NbW2MoTe8 (P3m1) by MS0 => average DOS within approximately ±0.4 eV of the Fermi level 0.326 states/eV per atom
rhombohedral PtSSe (R3m), ordered R3m structure with 12% unlike-atom pairs by r2SCAN+D3(BJ) => E_form -0.46 eV/atom
monoclinic Pt4ZrSTe9 (Cm) by hybrid DFT (HSE06) => calculated band gap 0.00 eV
monoclinic L-histidine (C6H9N3O2) by HSE06+D3(BJ) (remark: doubtful: it includes the strain energy of another functional's geometry) => E_form -0.36 eV/atom
Sr2Ta2O7 (Cmc21), +1% biaxial strain in the (001) plane by DFT-PBEsol => calculated direct gap Eg,dir 2.827 eV; vs experiment: unstrained Sr2Ta2O7 (Cmcm): band gap = 4.6 eV
triclinic C11H8BrN3O (P-1), at p = 2 GPa by HSE06+D3 => calculated direct gap Eg,dir 3.179 eV
orthorhombic LaSeBr (Pnma) by DFT-PBEsol => E_form -2.05 eV/atom
Pt10SeS7 (P1) by hybrid DFT (HSE06) => calculated band gap 0.00 eV
elpasolite Cs2NaYBr6, +0.8% (001) biaxial strain by DFT-PBEsol => average volume per atom 35.8 Å3/atom; vs experiment: unstrained Cs2NaYBr6 (Fm-3m): volume = 36.12 Å³/atom (diffraction)
hexagonal Ta6CuP2 (P-62m) by PET-MAD-S 1.6 (machine-learned potential) (remark: doubtful: the cell is unstable against strain in DFT) => bulk modulus K 206 GPa
cubic TiIrCoCu (F-43m) by DFT-PBEsol => average DOS within approximately ±0.2 eV of the Fermi level 1.181 states/eV per atom, ⟨vF⟩ 2.089 10⁵ m/s, spin polarization ratio near the Fermi energy -37.85 %, polycrystalline shear modulus in the Voigt-Reuss-Hill approximation 48.01 GPa, VRH Young's modulus 134.4 GPa, C11 236.8 GPa
monoclinic AgGaOS (P2_1/c) by hybrid DFT (HSE06) => calculated band gap 1.76 eV
monoclinic Mn3Co2 (C2/c) by DFT-PBEsol => E_form -0.05 eV/atom
monoclinic Sc3Ti3P2As3Sb (Cm) by PET-MAD-S 1.6 (machine-learned potential) => polycrystalline shear modulus in the Voigt-Reuss-Hill approximation 60.94 GPa, VRH Young's modulus 150.7 GPa, VRH Poisson's ratio 0.237, polycrystalline longitudinal elastic wave velocity vl 5.938 km s⁻¹, transverse acoustic velocity vT in polycrystalline form 3.488 km s⁻¹, Debye temperature from elastic constants 431.6 K
C15H15N3O2 (P-1), at 3 GPa by HSE06+D3(BJ) => effective mass of electrons 2.05 m_e
rhombohedral BaGa2Al2O7 (R32) by vdW-DF-cx (remark: doubtful) => hole effective mass (harmonic mean over directions) 5.958 m_e